Q: What does DFT-LDA give for the Ba-Sn compound BaSn₂ (P3̄m1)?
A: The computed band gap is 0.00 eV.

Task: estimate the DFT (PBE) result for TbCo₂Si₂ (terbium cobalt silicide) (I4/mmm) (remark: 4f levels left out).
Answer: computed band gap 0.00 eV

Task: estimate the r2SCAN meta-GGA result for OsTa₃S₆ (osmium tantalum sulfide) (P6₃22).
Answer: computed band gap 0.00 eV

Task: estimate the HSE06 with spin-orbit coupling result for BaCu2Se2 (Pnma).
Answer: computed band gap 1.65 eV
As measured, it has a band gap of 1.8 eV (powder, 295 K, diffuse reflectance).

Q: What does r2SCAN+U give for zinc orthoborate (Zn₃(BO₃)₂) (C2)?
A: The computed band gap is 3.31 eV.

Task: estimate the r2SCAN meta-GGA result for La₃S₃Cl (R3c).
Answer: computed band gap 0.00 eV

Task: estimate the HSE06 hybrid DFT result for the Cs-Au-Bi compound Cs₂Au₂Bi (C2/c).
Answer: computed band gap 1.89 eV

Q: What does DFT (PBE) give for V₃ReB₄ (vanadium rhenium boride) (Cm)?
A: The computed band gap is 0.00 eV.

Task: estimate the r2SCAN meta-GGA result for LiYZrO₄ (lithium yttrium zirconium oxide) (Pmc2₁).
Answer: computed band gap 4.64 eV

Task: estimate the HSE06 hybrid DFT result for ordered Cs₀.₅Na₀.₅LaO₂ (Pm).
Answer: computed band gap 4.15 eV

Q: What does HSE06 hybrid DFT give for K₅TlP₂S (Imm2)?
A: The computed band gap is 2.07 eV.

Q: What does DD-RSH-CAM give for MgBe₃SiC₃ (P2₁/m)?
A: The computed band gap is 2.63 eV.

Task: estimate the HSE06 hybrid DFT result for Y₂Mg₂N₃Cl (R3̄m).
Answer: computed band gap 2.21 eV

Task: estimate the HSE06 hybrid DFT result for LiAl₃P₂Se₂ (P4̄m2).
Answer: computed band gap 2.69 eV

Task: estimate the r2SCAN+U result for BiNiF₆ (bismuth nickel fluoride) (R3̄).
Answer: computed band gap 0.00 eV

Task: estimate the HSE06 hybrid DFT result for KBaTaS4 (I-4).
Answer: computed band gap 3.13 eV